| crystal | symmetry | case | method | remark | result | lab value |
|---|---|---|---|---|---|---|
| O4TiZr | #8 | +2.4% biaxial strain in (010), no Poisson relaxation | PET-MAD-S 1.6 (machine-learned potential) | - | strain energy 17.17 meV per atom; mean in-plane stress σ∥ (positive = tensile) 8.033 GPa | - |
| C | - | freestanding sheet, +2% in-plane uniaxial strain perpendicular to the shortest lattice vector | DFT-PBE | doubtful: the k-mesh, or the interpolation on it, may be too coarse | strain energy 9.999 meV per atom; σ2D (uniaxial, tensile positive) 6.317 N/m | - |
| In2Ga3N5 | R3m | - | MACE-MPA-0 (machine-learned potential) | - | heat of formation -0.2 eV per atom | - |
| Cr2O3 | #167 | (0001)-plane biaxial strain: +0.5% | DFT-PBEsol | - | atomic volume 9 Å3/atom | unstrained Cr2O3 (R-3c): volume = 9.66 Å³/atom (diffraction) |